ordered In$_{0.5}$Ga$_{0.5}$P (P3m1), ε$_{biax}$ = +1.6% in the (0001) plane
functional: GGA-PBE
cell length a: 4.106 Å
lattice constant c: 6.633 Å
crystallographic density D$_x$: 4.226 g/cc
mean NN distance: 2.452 Å
shortest P–X distance (X in the first shell): 2.392 Å
maximum first-shell bond length around phosphorus: 2.585 Å

PtNiAl$_2$ (P2$_1$), ε$_{biax}$ = -1.6% in the (010) plane
functional: GGA-PBEsol
cell length a: 4.651 Å
cell parameter along the b axis: 4.826 Å
lattice constant c: 4.656 Å
crystallographic density D$_x$: 9.781 g/cc
mean NN distance: 2.438 Å
shortest Pt–X distance (X in the first shell): 2.465 Å

WAl4 (Cm), -0.5% uniaxial strain along [001]
functional: r²SCAN
cell length a: 5.239 Å
cell parameter along the b axis: 17.70 Å
lattice constant c: 5.173 Å
crystallographic density D$_x$: 6.147 g/cc
mean NN distance: 2.607 Å
shortest Al–X distance (X in the first shell): 2.538 Å
experiment: unstrained WAl4 (Cm): density 6.04 g/cm³ (X-ray)

WMoCo6 (P-6m2), -1.5% uniaxial strain along [11-20]
functional: GGA-PBE
cell length a: 5.102 Å
lattice constant c: 4.100 Å
crystallographic density D$_x$: 11.50 g/cc
mean NN distance: 2.472 Å
shortest Co–X distance (X in the first shell): 2.441 Å
maximum first-shell bond length around cobalt: 2.632 Å

TiNbRu$_2$ (P4/mmm)
functional: GGA-PBEsol
cell length a: 3.057 Å
lattice constant c: 6.311 Å
crystallographic density D$_x$: 9.654 g/cc
mean NN distance: 2.652 Å

ordered W$_{0.5}$Mo$_{0.5}$O$_3$ (P4cc), ε$_{biax}$ = -0.75% in the (001) plane
functional: r²SCAN
cell length a: 5.159 Å
lattice constant c: 8.065 Å
crystallographic density D$_x$: 5.815 g/cc
mean NN distance: 1.810 Å
shortest Mo–X distance (X in the first shell): 1.706 Å
maximum first-shell bond length around molybdenum: 1.892 Å

SnBi$_2$P$_2$I$_2$ (R3m), pressure: 1.5 GPa
functional: PBE+D3(BJ)
cell length a: 3.901 Å
lattice constant c: 43.87 Å
crystallographic density D$_x$: 7.345 g/cc
mean NN distance: 2.912 Å
shortest Bi–X distance (X in the first shell): 2.687 Å
maximum first-shell bond length around bismuth: 3.340 Å

SnSi$_2$Ge$_3$ (P3m1), ε$_{biax}$ = -1.6% in the (11$\bar{2}$0) plane
functional: GGA-PBE
cell length a: 4.049 Å
lattice constant c: 19.99 Å
crystallographic density D$_x$: 4.536 g/cc
mean NN distance: 2.448 Å
shortest Sn–X distance (X in the first shell): 2.575 Å
maximum first-shell bond length around tin: 2.648 Å

CaCo$_2$SnO$_6$ (R32)
functional: GGA-PBEsol
cell length a: 5.263 Å
lattice constant c: 12.25 Å
crystallographic density D$_x$: 6.317 g/cc
mean NN distance: 1.940 Å

AgCuO (Cmme), pressure: 5 GPa
functional: GGA-PBEsol
cell length a: 5.985 Å
cell parameter along the b axis: 8.173 Å
lattice constant c: 3.198 Å
crystallographic density D$_x$: 7.956 g/cc
mean NN distance: 1.917 Å
shortest O–X distance (X in the first shell): 1.815 Å

γ-InSe, ε$_{biax}$ = +0.5% in the (0001) plane
functional: PBE+D3(BJ)
cell length a: 4.059 Å
lattice constant c: 24.82 Å
crystallographic density D$_x$: 5.454 g/cc
mean NN distance: 2.667 Å
shortest In–X distance (X in the first shell): 2.666 Å
maximum first-shell bond length around indium: 2.795 Å
experiment: unstrained InSe (rhombohedral, R3m): a = 4.005, c = 24.96 Å (X-ray diffraction), density 5.53 g/cm³

ordered Sn$_{0.25}$Si$_{0.75}$O$_2$ (Cmmm)
functional: LDA
cell length a: 6.001 Å
cell parameter along the b axis: 6.167 Å
lattice constant c: 5.640 Å
crystallographic density D$_x$: 5.266 g/cc
mean NN distance: 1.801 Å
shortest Sn–X distance (X in the first shell): 1.981 Å

rocksalt TaC
functional: GGA-PBEsol
cell length a: 4.444 Å
crystallographic density D$_x$: 14.61 g/cc
mean NN distance: 2.222 Å
shortest distance between tantalum and a neighbouring atom: 2.222 Å
experiment: a = 4.445 Å (X-ray diffraction), density 14.5 g/cm³ (fcc)

TiO2 (P3221), -2.4% biaxial strain in the (11-20) plane
functional: GGA-PBEsol
cell length a: 5.596 Å
lattice constant c: 6.123 Å
crystallographic density D$_x$: 2.379 g/cc
mean NN distance: 1.808 Å
shortest Ti–X distance (X in the first shell): 1.808 Å
maximum first-shell bond length around titanium: 1.810 Å
experiment: unstrained TiO2 (rutile, P42/mnm): density 4.26 g/cm³ (white pigment)

CoCuAl$_3$ (I4mm)
functional: GGA-PBEsol
cell length a: 2.839 Å
lattice constant c: 16.02 Å
crystallographic density D$_x$: 5.231 g/cc
mean NN distance: 2.492 Å
shortest Co–X distance (X in the first shell): 2.442 Å
maximum first-shell bond length around cobalt: 2.451 Å

TiV2Co9 (R3m)
functional: GGA-PBE
cell length a: 5.010 Å
lattice constant c: 18.25 Å

hexagonal Laves phase TaCr$_2$, ε$_{biax}$ = +1.2% in the (11$\bar{2}$0) plane
functional: GGA-PBE
cell length a: 4.920 Å
lattice constant c: 8.140 Å
crystallographic density D$_x$: 11.22 g/cc
mean NN distance: 2.556 Å
shortest Ta–X distance (X in the first shell): 2.847 Å
maximum first-shell bond length around tantalum: 3.089 Å
experiment: unstrained TaCr2 (C14, P63/mmc): density 11.2 g/cm³; unstrained TaCr2 (C14, P63/mmc): a = 4.925, c = 8.062 Å

MgZn$_2$O$_3$ (I$\bar{4}$m2)
functional: GGA-PBEsol
cell length a: 3.242 Å
lattice constant c: 13.52 Å
crystallographic density D$_x$: 4.744 g/cc
mean NN distance: 1.972 Å
shortest Zn–X distance (X in the first shell): 1.977 Å
maximum first-shell bond length around zinc: 1.980 Å

BaVO$_2$S (Pmm2), uniaxially strained by +1.5% along [010]
functional: GGA-PBEsol
cell length a: 3.725 Å
cell parameter along the b axis: 4.560 Å
lattice constant c: 4.996 Å
crystallographic density D$_x$: 4.938 g/cc
mean NN distance: 2.131 Å
shortest S–X distance (X in the first shell): 2.360 Å

Ge$_3$Si$_2$C (Imm2), pressure: 15 GPa
functional: GGA-PBEsol
cell length a: 3.465 Å
cell parameter along the b axis: 3.564 Å
lattice constant c: 15.21 Å
crystallographic density D$_x$: 5.057 g/cc
mean NN distance: 2.114 Å
shortest Si–X distance (X in the first shell): 1.948 Å

PtGe$_2$ (Pnnm)
functional: r²SCAN
cell length a: 5.762 Å
cell parameter along the b axis: 6.215 Å
lattice constant c: 2.971 Å
crystallographic density D$_x$: 10.62 g/cc
mean NN distance: 2.506 Å
shortest distance between platinum and a neighbouring atom: 2.518 Å
experiment: a = 5.779, b = 6.197, c = 2.914 Å (diffraction, on the paper's own axes)

TiV2RuO6 (R3)
functional: GGA-PBEsol
cell length a: 4.882 Å
lattice constant c: 14.42 Å
crystallographic density D$_x$: 5.807 g/cc
mean NN distance: 1.954 Å
shortest Ti–X distance (X in the first shell): 1.927 Å
maximum first-shell bond length around titanium: 2.061 Å

NbMo3S8 (Imm2), +1% biaxial strain in the (001) plane
functional: PBE+D3(BJ)
cell length a: 3.221 Å
cell parameter along the b axis: 24.06 Å
lattice constant c: 5.512 Å
crystallographic density D$_x$: 4.954 g/cc
mean NN distance: 2.408 Å
shortest Nb–X distance (X in the first shell): 2.439 Å

Mo3Ni5B2 (P4/mbm)
functional: GGA-PBE
cell length a: 9.131 Å
lattice constant c: 2.688 Å

VFeP$_2$S$_6$ (C2), pressure: 4 GPa
functional: rVV10
cell length a: 5.730 Å
cell parameter along the b axis: 10.31 Å
lattice constant c: 6.323 Å
crystallographic density D$_x$: 3.355 g/cc
mean NN distance: 2.124 Å
shortest Fe–X distance (X in the first shell): 2.377 Å

Co$_6$TiSiGe$_5$ (P6mm), uniaxially strained by -0.75% along [0001]
functional: GGA-PBEsol
cell length a: 4.935 Å
lattice constant c: 7.561 Å
crystallographic density D$_x$: 8.256 g/cc
mean NN distance: 2.395 Å
shortest Co–X distance (X in the first shell): 2.360 Å
maximum first-shell bond length around cobalt: 2.563 Å

Ga$_3$Al$_3$N$_5$P (P3m1), uniaxially strained by -0.5% along [1$\bar{1}$00]
functional: GGA-PBE
cell length a: 3.255 Å
lattice constant c: 16.21 Å
crystallographic density D$_x$: 4.354 g/cc
mean NN distance: 1.973 Å
shortest P–X distance (X in the first shell): 2.225 Å
maximum first-shell bond length around phosphorus: 2.387 Å

δ-NbN
functional: GGA-PBE
cell length a: 4.420 Å
crystallographic density D$_x$: 8.226 g/cc
mean NN distance: 2.210 Å
experiment: a = 4.39 Å (cubic, 298 K), density 8.47 g/cm³ (δ, cubic, B1 (rock-salt), calculated from X-ray lattice constants)

ordered Hf$_{0.5}$Zr$_{0.5}$O$_2$ (P$\bar{4}$m2)
functional: GGA-PBE
cell length a: 3.608 Å
lattice constant c: 5.266 Å
crystallographic density D$_x$: 8.084 g/cc
mean NN distance: 2.071 Å

Ta$_4$VC$_5$ (C2/m), pressure: 3 GPa
functional: r²SCAN
cell length a: 10.35 Å
cell parameter along the b axis: 3.114 Å
lattice constant c: 7.633 Å
crystallographic density D$_x$: 12.94 g/cc
mean NN distance: 2.159 Å
shortest V–X distance (X in the first shell): 2.180 Å

Si3GeSn2 (I-4m2), at 2 GPa
functional: GGA-PBEsol
cell length a: 4.092 Å
lattice constant c: 17.40 Å
crystallographic density D$_x$: 4.494 g/cc
mean NN distance: 2.488 Å
shortest Ge–X distance (X in the first shell): 2.429 Å
maximum first-shell bond length around germanium: 2.429 Å

TaW2MoN4 (Amm2)
functional: r²SCAN
cell length a: 2.878 Å
cell parameter along the b axis: 5.764 Å
lattice constant c: 9.995 Å
crystallographic density D$_x$: 14.03 g/cc
mean NN distance: 2.184 Å